Compound  Symmetry  System  experiment  Functional  Remark  Hole mass (harmonic mean over directions) [m_e]
Zn4Na4SiCSe2  I4mm  -  -  PW91  -  1.408
BN  Fmm2  freestanding sheet, 2 ML  -  rev-vdW-DF2  -  0.673
Zn3Be2S2Te3  Cm  -  -  revPBE  -  0.289
MgCoF4  Cmmm  -  -  PBEsol+U  doubtful  7.001
Cs2HF  R-3m  -  -  GGA-PBEsol  doubtful  5.234
3R-MoS2  R3m  -  MoS2 (2H, P63/mmc): hole mass = 0.8 m_e (in the basal plane, 20 K, ARPES)  LDA (VWN)  -  0.676
In2SeS  R3m  -  -  r2SCAN+D3(BJ)  -  0.273
HfS3  P21/m  -  -  LDA  -  0.656
TaScSrBaO6  F-43m  -  -  r²SCAN  doubtful  1.301
ordered Al0.4In0.2Ga0.4P0.6As0.4  Cm  -  -  r²SCAN  doubtful  0.255
ScGaO3  R32  -  -  GGA-PBE  doubtful  1.433
Zr4Y3LaO14  R-3m  -  -  PW91  doubtful  0.914
ordered Sb2Se1.5Te1.5  Pm  freestanding sheet, 2 ML  -  PBE+D3(BJ)  -  0.255
HfZrS2Se2  P2/m  -  -  PBE+D3(BJ)  -  0.476
Ba2SrCaZr4O12  I4/mmm  -  -  LDA  doubtful  1.234
PtHfS4  P2/m  -  -  optB88-vdW  doubtful: the cell's symmetry or starting geometry may have kept it from a lower structure  0.611